DFT results

r2SCAN+rVV10 predicts that Ac$_{3}$SbSe$_{3}$ [R3c, No. 161] has a V/N of 31.0 Å³ per atom.

DFT-r2SCAN gives BaRu$_{2}$SiAs [I4mm, No. 107] a heat of formation of -0.75 eV/atom.

DFT-r2SCAN gives Tl$_{2}$Mo$_{9}$S$_{11}$ [R-3c, No. 167] a magnetization M of 0.00 μ_B/atom.

VASP (PBEsol with hybrid band edges) predicts that 10^18.25 cm⁻³ Ge-doped BP from growth at 1100 °C and anion share 1 has a log10 of the free hole concentration p in cm⁻³ of 16.12, an acceptor level measured from the valence-band edge of 0.104 eV, a log10 of the compensating charge concentration in cm⁻³ of 17.94 and a chemical-potential supersaturation of 0.582 eV.

Our DFT code (r2SCAN) predicts that GaP–GaAs alloy (40% GaAs) doped with Be to 10^19.24 cm⁻³, grown at 1000 °C, anion share 0.65 and a hydrogen partial pressure of 10^−2 bar, with a post-growth anneal at 500 °C (remark: in holes, at the solubility limit) has a log10 doping limit (cm⁻³) of 20.37.

r2SCAN+rVV10 predicts that Rb$_{2}$SnCl$_{6}$ (rubidium hexachlorostannate) [Fm-3m, No. 225] has a conduction-band effective mass of 0.50 mₑ.

DFT-r2SCAN predicts that BaCaTi$_{2}$O$_{6}$ [R3m, No. 160] has a theoretical density of 4.97 g/cm^3, a formation energy ΔE$_{cp}$ relative to the most competing phases of 50 meV/atom and a crystal binding energy relative to isolated atoms of 6.42 eV/atom.

DFT-r2SCAN predicts that the neutral O vacancy in Ruddlesden-Popper Sr$_{2}$FeO$_{4}$ has a change in total supercell magnetisation on introducing a vacancy of 1.52 μB.

HSE06+D3 predicts that Pb$_{3}$BiO$_{4}$I [Cmcm, No. 63] has a calculated min. direct gap of 2.51 eV, a theoretical density of 9.26 g/cm^3 and a formation energy ΔE$_{cp}$ relative to the most competing phases of 2 meV/atom.

DFT-r2SCAN predicts that Sr4TiTe2O12 [P4/m] has a heat of formation of -2.47 eV/atom.

DFT-r2SCAN predicts that Pd3Bi2Se2 [C2/m] has a heat of formation of -0.38 eV/atom.

r2SCAN+rVV10 predicts that MgHgGeS$_{4}$ [I-4, No. 82] has a V/N of 22.9 Å³ per atom.

Our DFT code (PBEsol) predicts that Si: silicon with 3 Si removed, in charge state −1, structure f5e96e has an energy relative to the starting structure of -0.16 eV.

HSE06 level and multiphonon plus radiative capture, with detailed balance gives Li–O in AlN a DLTS peak temperature T$_{m}$ of 582 K.

RPBE gives a (112)-oriented LaPtAgPbSn surface [P4/nmm, No. 129] (remark: relaxed again to a volume 8% larger than its try's) a DFT-RPBE adsorption energy E$_{ads}$ of C of 3.39 eV, a CH$_{3}$ adsorption energy (RPBE) of 1.09 eV and a RPBE adsorption energy of C relative to that of CH$_{3}$ of 2.31 eV.

r2SCAN+rVV10 gives the (11-20) surface of CaAlGeH [P3m1] a specific surface energy of 1.10 J/m^2.

DFT-r2SCAN gives LaTi$_{3}$SnBi$_{3}$ [Fmmm, No. 69] an average surface energy of the equilibrium crystal shape of 0.65 J/m^2, a proportion of the equilibrium particle surface occupied by the dominant facet type of 55 %, a flatness of the minimum-surface-energy crystal shape of 2.52, an equilibrium crystal shape (ECS) elongation of 1.03, a sphericity (Wulff construction) of 0.79 and an E$_{f}$ of a 5 nm nanoparticle of -0.406 eV/atom.

VASP (PBE) predicts that 8 µm of 2H-SiC, doped to 3e16 cm⁻³ (remark: an upper limit) has a log₁₀ tunnelling current density at breakdown of -20 A/cm².

DFT-r2SCAN predicts that Gd$_{6}$N [P-31m, No. 162] has a theoretical density of 7.75 g/cm^3, a formation energy ΔE$_{cp}$ relative to the most competing phases of 8 meV/atom, a crystal binding energy relative to isolated atoms of 4.63 eV/atom and a total DOS at the Fermi energy of 0.32 per eV per atom.

DFT-r2SCAN predicts that Li$_{2}$BeO$_{2}$ [I-42d, No. 122] has a calculated electronic band gap of 6.48 eV.

Measurements on SnS2 (P-3m1) find a formation enthalpy of -153.6 kJ/mol (hexagonal, 298.15 K). optB88-vdW gives 2H-tin disulfide [P-3m1, No. 164] a heat of formation of -0.44 eV/atom.

When LuN (Fm-3m) is measured, the density is 11.6 g/cm³. DFT-PBE predicts that B1 lutetium nitride has a theoretical density of 11.62 g/cm^3, a formation energy ΔE$_{cp}$ relative to the most competing phases of -1335 meV/atom, a crystal binding energy relative to isolated atoms of 6.48 eV/atom and a total DOS at the Fermi energy of 0.02 per eV per atom.

r2SCAN+rVV10 predicts that the (100) face of AlTaO$_{4}$ (aluminum tantalate) [Cmmm, No. 65] has an ionization energy of 7.47 eV.

r2SCAN+rVV10 gives the (110) surface of Sc3BBi [Pm-3m] a work function of 2.78 eV.

the study of a defect (r2SCAN+rVV10, against HSE06's band edges) predicts that a H interstitial in Pb$_{2}$SeCl$_{2}$ [P-3m1, No. 164] has a ΔE$_{form}$(H_i, q = +1) at the VBM of 0.19 eV and a defect formation enthalpy at mid-gap E$_{F}$ under the growth conditions most favourable to the defect of 1.28 eV.

r2SCAN+rVV10 gives NdMgSnSb [P4/nmm, No. 129] a theoretical density of 6.41 g/cm^3, a formation energy ΔE$_{cp}$ relative to the most competing phases of 60 meV/atom and a total DOS at the Fermi energy of 0.21 per eV per atom.

DFT-r2SCAN gives the (310) surface of Pt5Si2 [C2/c] a specific surface energy of 1.51 J/m^2.

DFT-r2SCAN predicts that NaBaSb [P-62m] has a heat of formation of -1.07 eV/atom.

B3LYP predicts that KVO$_{2}$(OH)$_{2}$ (potassium dihydrogen vanadate) [Fdd2, No. 43] has a V/N of 14.3 Å³ per atom.

DFT-r2SCAN gives ReGa$_{2}$Ge [P4$_{2}$/mnm, No. 136] a theoretical density of 9.02 g/cm^3 and a crystal binding energy relative to isolated atoms of 4.36 eV/atom.

DFT-HSE06 predicts that AuOF [P2$_{1}$2$_{1}$2$_{1}$, No. 19] has a calculated min. direct gap of 2.68 eV.

Measurements on Ba2ZnTeO6 (R-3m) find a band gap of 3.52 eV (12-layer polytype, powder, UV-visible absorption). DFT-r2SCAN gives Ba2ZnTeO6 [R-3m] a calculated electronic band gap of 2.77 eV.